According to PW91, NaBiTe2 [P3m1, no. 156] has a theoretical direct band gap of 1.107 eV. At the PBEsol level, Zr2GeSiO8 [P-4m2, no. 115] (under biaxial strain of +3% in the (100) plane, other dimensions fixed) shows a theoretical direct band gap of 4.531 eV. At the HSE06@PBE level, Zn2SSe [P-4m2, no. 115] (under biaxial strain of +1.5% in the (001) plane, other dimensions fixed) shows a theoretical direct band gap of 2.387 eV. At the PBEsol level, In2Al3BN6 [Cm, no. 8] (keeping the Ga2Al3BN6 lattice) shows a theoretical direct band gap of 2.054 eV. According to GW (G0W0@PBE), cubic HfO2 [Fm-3m] has a theoretical direct band gap of 5.515 eV. In the lab, HfO2 (phase not stated) shows a smallest direct gap of 5.9 eV. According to HSE06@PBE, Cd2SSe [P3m1, no. 156] (biaxially strained by +1.5% in the (0001) plane) has a theoretical direct band gap of 1.629 eV. At the r2SCAN level, rock-salt AlN shows a theoretical direct band gap of 6.623 eV. When AlN (F-43m) is measured, the smallest direct gap is 5.93 eV (film, spectroscopic ellipsometry). At the GW (G0W0@PBE) level, Al4P3N [P-43m, no. 215] shows a theoretical direct band gap of 1.338 eV. At the LDA level, In5BN6 [P31m, no. 157] shows a theoretical direct band gap of 0.157 eV. At the r2SCAN level, MgAl2SnO6 [R32] (at 8 GPa) shows a theoretical direct band gap of 2.403 eV. According to HSE06, GaAl2N3 [Immm, no. 71] has a theoretical direct band gap of 4.230 eV. In the lab, GaAl2N3 (alloy, P63mc) shows a band gap of 4.87 eV (film, optical transmittance and reflectance). At the PBE level, Ga3AlO6 [Cm] (+3% biaxial strain in the (001) plane) shows a theoretical direct band gap of 2.030 eV. As measured, Al0.5Ga1.5O3 (alloy, monoclinic beta, C2/m) has a band gap of 5.15 eV (film, XPS energy loss onset). At the GW (G0W0@PBE) level, CsKBr2 [P-3m1, no. 164] (under biaxial strain of +1.5% in the (0001) plane, other dimensions fixed) shows a theoretical direct band gap of 6.625 eV. According to rVV10, Mo2WS5Se [P3m1, no. 156] has a theoretical direct band gap of 1.486 eV. According to PBEsol, Zn2SnGeO6 [C2/m, no. 12] has a theoretical direct band gap of 1.552 eV. According to HSE06, ZrNiSn [F-43m, no. 216] (keeping the ZrPtSn lattice) has a theoretical direct band gap of 1.228 eV and a largest atomic spin magnetic moment of 0.000 μ_B. As measured, unstrained ZrNiSn (half-Heusler, F-43m) has a smallest direct gap of 1.0 eV (single crystal, optical reflectivity with Kramers-Kronig analysis).